First-principles data

Q: What does r²SCAN give for Nb3MoN4 in Pm-3m (remark: doubtful)?
A: The density of states within about 0.2 eV of the Fermi energy is 0.518 states/eV per atom.

Task: estimate the GGA-PBEsol result for palmierite-type Ba3Nb2O8 in R-3m (+5.4% shear strain between [0001] and [1-100]).
Answer: average nearest-neighbor distance 2.024 Å, d_min(O–first shell) 1.835 Å and longest O bond length in the first coordination shell 1.852 Å

Q: What does GGA-PBE give for InAlNSb in R3m (+4.5% shear strain between [0001] and [1-100])?
A: The density of states within about 0.2 eV of the Fermi energy is 0.246 states/eV per atom, the E_strain is 3.041 meV/atom and the τ_shear is 0.966 GPa.

Task: estimate the optB86b-vdW result for Co2Ni2GeSi3 in Pm (-1.5% biaxial strain in the (001) plane).
Answer: atomic volume 12.0 Å3/atom

Task: estimate the GGA-PBE result for CaBiI in Fmmm.
Answer: density of states within about 0.2 eV of the Fermi energy 0.297 states/eV per atom

Task: estimate the Stillinger-Weber (force field) result for ordered Hg0.5Zn0.5S0.5Se0.5 in R3m.
Answer: atomic volume 24.0 Å3/atom

Task: estimate the r²SCAN result for IrSbFe2O6 in Cmc2_1.
Answer: magnetization M 0.85 μB per atom

Q: What does GGA-PBEsol give for BaSrZr2O6 in Fm-3m (+1.6% biaxial strain in the (111) plane, other dimensions held)?
A: The direction-averaged in-plane stress σ_ip (positive for tension) is 5.684 GPa.

Task: estimate the SevenNet-0 (machine-learned potential) result for rhombohedral double perovskite Ba2BiTaO6.
Answer: atomic volume 16.3 Å3/atom

Task: estimate the MACE-MPA-0+D3(BJ) (machine-learned potential) result for ordered In0.25Ga0.25Al0.5N in P-42m.
Answer: lowest zone-centre optic mode frequency (negative when imaginary) 152.3 1/cm

Task: estimate the GGA-PBEsol result for ordered Ge0.375Si0.625 in P3m1.
Answer: atomic volume 21.1 Å3/atom

Task: estimate the PET-MAD-S 1.6 (machine-learned potential) result for RuNiGe2 in P2_1/m (+1.2% biaxial strain in the (001) plane).
Answer: atomic volume 14.3 Å3/atom

Task: estimate the GGA-PBEsol result for Hg2MgTe3 in P3m1 (remark: without LO-TO splitting).
Answer: highest-frequency Γ mode without LO–TO splitting 247 1/cm

Task: estimate the rSCAN result for K2PdC2 in P-3m1 (+2.4% uniaxial strain along [0001]).
Answer: E_strain 9.348 meV/atom and uniaxial stress (tension positive) 5.398 GPa

Task: estimate the PW91 result for MnFePd3Pt3 in Amm2.
Answer: magnetization M 1.07 μB per atom

Task: estimate the PET-MAD-S 1.6 (machine-learned potential) result for In2Ga3AlSb6 in Pmm2 (remark: without LO-TO splitting).
Answer: highest-frequency Γ mode without LO–TO splitting 316 1/cm

Task: estimate the LDA result for ScAlO3 in P6_3/mmc.
Answer: Debye temperature from elastic constants 808.7 K

Task: estimate the SevenNet-0 (machine-learned potential) result for Mg4GeHfO8 in P3m1.
Answer: atomic volume 12.0 Å3/atom

Q: What does MACE-MPA-0 (machine-learned potential) give for ordered Hf0.5Zr0.5N in P-3m1 (+1.5% uniaxial strain along [11-20], other dimensions held)?
A: The E_strain is 3.764 meV/atom and the uniaxial stress (tension positive) is 6.623 GPa.

Measurements on unstrained SrVO3 (Pm-3m) find a volume of 11.35 Å³/atom (diffraction).
Q: What does SevenNet-0 (machine-learned potential) give for cubic SrVO3 in Pm-3m (-0.5% biaxial strain in the (111) plane)?
A: The atomic volume is 11.9 Å3/atom.

Task: estimate the GGA-PBEsol result for W3Hf4MoSi8 in Pm.
Answer: calculated density 10.67 g/cm^3, average nearest-neighbor distance 2.518 Å, unit-cell parameter a 6.282 Å, unit-cell parameter b 3.963 Å, c 9.915 Å and conventional unit cell angle β 90.31 deg

Experiment gives unstrained Pt3Fe (phase not stated) an ordered moment of 3.3 μB (for Fe).
Q: What does GGA-PBEsol give for Pt3Fe in Pm-3m (on the lattice of Ni3Fe)?
A: The density of states within about 0.2 eV of the Fermi energy is 1.102 states/eV per atom, the mean Fermi speed is 3.894 10⁵ m/s, the electron spin polarization in an energy window around E_F is -13.48 % and the highest spin moment of any atom is 2.190 Bohr magnetons.

Task: estimate the AM05 result for TaMoCN in R3m.
Answer: density of states within about 0.2 eV of the Fermi energy 0.347 states/eV per atom and mean Fermi speed 5.819 10⁵ m/s

Task: estimate the HSE result for ordered MgSe0.75S0.25 in P-43m.
Answer: calculated smallest valence-to-conduction band gap at the same k-point 3.745 eV